First-principles data

TaHf7Si8 in Pmmm
functional: PET-OMAD-S (machine-learned potential)
minimum optical phonon frequency ω_min at the Γ point (imaginary modes negative): -41.53 cm-1

Y₂GeSiO₇ in Pm, monoclinic, +2% biaxial strain in the (001) plane
functional: PBE
volume: 14.0 Å³ per atom

GaAl4P5 in R3m
functional: PBEsol
incompressibility: 87 GPa

Cu₄In₃AlO₈ in P2/m, monoclinic, at 6 GPa
functional: PBEsol
remark: doubtful
harmonic mean of the directional hole effective masses: 1.419 mₑ

PbGa2O4 in Cc, +1.5% biaxial strain in the (001) plane
functional: LDA
remark: doubtful
harmonic mean of the directional hole effective masses: 2.370 mₑ

NaKNiF₄ in I4mm, tetragonal, +1.2% biaxial strain in the (001) plane
functional: PBE+U
maximum local spin moment: 1.849 Bohr magnetons

B1 zinc(II) oxide
functional: HSE06
calculated direct band gap: 3.889 eV
experimental value: ZnO (P63mc): band gap 3.2 eV (bulk)

Nb₂W₂S₇Se in P3m1, trigonal, -3% uniaxial strain along [1-100]
functional: PBE+D3(BJ)
calculated E_gap: 0.00 eV

YTaO4 in C2/c
functional: PBEsol
volume: 21.7 Å³ per atom
experimental value: YTaO4 (P2/c): volume 12.21 Å³/atom (diffraction)

Li2O in Fm-3m, at 3 GPa
functional: r²SCAN
electron band mass: 0.50 mₑ

Al₄GeSiS₁₀ in Pmn2₁, orthorhombic, +1.6% biaxial strain in the (001) plane
functional: PBE
volume: 22.4 Å³ per atom

Ti₄AlN₃ in P6₃/mmc, hexagonal
functional: PET-MAD-S 1.6 (machine-learned potential)
minimum optical phonon frequency ω_min at the Γ point (imaginary modes negative): 70.26 cm-1

Pt₃Cd₃In₂ in Pmm2, orthorhombic
functional: PET-OMAD-S (machine-learned potential)
minimum optical phonon frequency ω_min at the Γ point (imaginary modes negative): 43.70 cm-1

NbWGeSi3 in Cm, at 8 GPa
functional: PBEsol
electronic density of states near the Fermi level (within about 0.2 eV): 0.250 states/eV per atom

GaAl7N8 in P4/mmm
functional: PBEsol
ΔH_f: -1.25 eV atom⁻¹

rock-salt lithium chloride in Fm3̄m, cubic
functional: LDA
harmonic mean of the directional hole effective masses: 1.200 mₑ

Sr₂H₂ClBr in P4mm, tetragonal, at 12 GPa
functional: GW (G0W0@LDA)
calculated E_gap: 4.96 eV

HfTiCSi in R3m, +4.5% biaxial strain in the (0001) plane, other dimensions held
functional: SCAN
electronic density of states near the Fermi level (within about 0.2 eV): 0.471 states/eV per atom
mean carrier speed at the Fermi energy: 4.607 10⁵ m/s

D8m pentamolybdenum trisilicide
functional: optB88-vdW
electronic density of states near the Fermi level (within about 0.4 eV): 0.893 states/eV per atom

GeSiN2 in R3m
functional: PBE+D3(BJ)
minimum optical phonon frequency ω_min at the Γ point (imaginary modes negative): 144.3 cm-1
average ε_∞: 6.379
orientationally averaged refractive index in the long-wavelength limit: 2.526
extraordinary minus ordinary refractive index: -0.811

PtPdGeSi in Pmn21, +2% uniaxial strain along [001]
functional: PBE
calculated E_gap: 0.00 eV

BaSrCuO₃ in Imm2, orthorhombic, -1.5% biaxial strain in the (001) plane
functional: SevenNet-l3i5 (machine-learned potential)
volume: 16.0 Å³ per atom

hafnium orthosilicate (HfSiO₄) in F4̄3m, cubic
functional: PBEsol
incompressibility: 112 GPa

3R-molybdenum(IV) telluride
functional: HSE06@PBE
calculated direct band gap: 1.531 eV
experimental value: MoTe2 (P63/mmc): smallest direct gap 1.06 eV (spectroscopic ellipsometry)

indium(III) phosphide (InP), -1% biaxial strain in the (001) plane
functional: PET-OMat-S (machine-learned potential)
minimum optical phonon frequency ω_min at the Γ point (imaginary modes negative): 286.1 cm-1

RbLi4La in P6/mmm, -3% uniaxial strain along [0001], other dimensions held
functional: MACE-MPA-0 (machine-learned potential)
remark: doubtful: it relaxed to a cell whose proportions differ from the given one's by over 8%
minimum optical phonon frequency ω_min at the Γ point (imaginary modes negative): 26.96 cm-1

Pt₃Cd₃SnSb in Pm, monoclinic, -2% biaxial strain in the (100) plane
functional: PET-OMat-S (machine-learned potential)
volume: 21.0 Å³ per atom

Cr₄Sb₂O₉ in Pbam, orthorhombic
functional: PBE+U
volume: 13.5 Å³ per atom

MgO in Pm-3n
functional: PBEsol
energy difference ΔE with respect to the P63/mmc phase: 134.2 meV/atom

RbAgI₂ in P3̄m1, trigonal
functional: PBE
calculated direct band gap: 2.243 eV

Ba₂ZrSnO₆ in Fm3̄m, cubic, on the lattice of Ba2TiSnO6
functional: HSEsol
calculated direct band gap: 6.422 eV
experimental value: unstrained BaZr0.5Sn0.5O3 (alloy, Pm-3m): band gap 4.2 eV (UV-vis diffuse reflectance at room temperature)

SrBi₂SnO₆ in R32, rhombohedral
functional: PW91
harmonic mean of the directional hole effective masses: 0.326 mₑ